{"compound": "Ga2AlAsSb2", "space_group": "P3m1", "method": "PBE", "mean atomic volume [A^3/atom]": 28.0}
{"compound": "half-Heusler TiCoSb", "system": "at 6 GPa", "method": "LDA+U+SOC", "mean atomic volume [A^3/atom]": 15.2}
{"compound": "ordered Sn₀.₅Ge₀.₅Se₀.₅Te₀.₅", "space_group": "#99", "system": "+3% axial strain in the [100] direction", "method": "optB88-vdW", "mean atomic volume [A^3/atom]": 29.4}
{"compound": "SrZrCo₄Ge₄", "space_group": "#12", "system": "+0.75% (010) biaxial strain", "method": "PBEsol", "mean atomic volume [A^3/atom]": 15.5}
{"compound": "γ-CuTi-type ZrAg", "method": "PBEsol", "mean atomic volume [A^3/atom]": 19.4, "experiment": "volume 19.85 Å³/atom (diffraction)"}
{"compound": "W3MoSe8", "space_group": "Pmm2", "system": "+0.8% uniaxial strain along [100]", "method": "rev-vdW-DF2", "mean atomic volume [A^3/atom]": 20.7}
{"compound": "Cd₂ZnTe₃", "space_group": "#8", "system": "-0.5% axial strain in the [001] direction", "method": "BLYP+D3", "mean atomic volume [A^3/atom]": 33.7}
{"compound": "CSi₃", "space_group": "#156", "method": "SevenNet-0 (machine-learned potential)", "mean atomic volume [A^3/atom]": 14.3}
{"compound": "Be₃ZnO₃S", "space_group": "#6", "method": "SevenNet-0 (machine-learned potential)", "mean atomic volume [A^3/atom]": 10.1}
{"compound": "HfSnS4", "space_group": "P-3m1", "method": "PET-OMat-S+D3(BJ) (machine-learned potential)", "mean atomic volume [A^3/atom]": 22.1}
{"compound": "ZrFe₆Si₆", "space_group": "#191", "method": "PBE", "remark": "not the ground state", "mean atomic volume [A^3/atom]": 12.4}
{"compound": "AuAlCl₄", "space_group": "#12", "method": "PBE+D3(BJ)", "mean atomic volume [A^3/atom]": 23.0}
{"compound": "ordered MgSn₀.₅Ge₀.₅O₂", "space_group": "#8", "system": "-3% axial strain in the [100] direction", "method": "rev-vdW-DF2", "mean atomic volume [A^3/atom]": 12.8}
{"compound": "MgS", "space_group": "#186", "method": "PET-MAD-S 1.6 (machine-learned potential)", "mean atomic volume [A^3/atom]": 22.7, "experiment": "MgS (Fm-3m): volume 17.61 Å³/atom (diffraction)"}
{"compound": "Pd₄Au₃Ag₂In₃", "space_group": "#164", "method": "PET-OMat-S (machine-learned potential)", "mean atomic volume [A^3/atom]": 17.8}
{"compound": "MnFe₂", "space_group": "#164", "system": "-3% (0001) biaxial strain", "method": "LDA", "mean atomic volume [A^3/atom]": 9.4}
{"compound": "Zr2HfCN2", "space_group": "P3m1", "method": "PBE", "mean atomic volume [A^3/atom]": 12.3}
{"compound": "AlB₂", "space_group": "#191", "method": "LDA", "mean atomic volume [A^3/atom]": 8.2}
{"compound": "In₅N₂P₂As", "space_group": "#119", "system": "-1% (001) biaxial strain", "method": "PET-OMAD-S (machine-learned potential)", "mean atomic volume [A^3/atom]": 21.3}
{"compound": "trigonal K₂GeF₆", "system": "-1% axial strain in the [0001] direction", "method": "PBEsol", "mean atomic volume [A^3/atom]": 14.1, "experiment": "unstrained K2GeF6 (P-3m1): volume 14.13 Å³/atom (diffraction)"}
{"compound": "MgNi6O8", "space_group": "P-1", "method": "PBE+U", "mean atomic volume [A^3/atom]": 13.0}
{"compound": "Y₂Sc₂Al₃N₇", "space_group": "#166", "method": "PBE", "mean atomic volume [A^3/atom]": 11.1}
{"compound": "MoSTe", "space_group": "#160", "method": "SevenNet-0+D3(BJ) (machine-learned potential)", "mean atomic volume [A^3/atom]": 20.5}
{"compound": "macedonite (PbTiO₃)", "method": "PW91", "remark": "doubtful: it relaxed to a cell whose proportions differ from the given one's by over 8%", "mean atomic volume [A^3/atom]": 13.9, "experiment": "volume 12.63 Å³/atom (diffraction)"}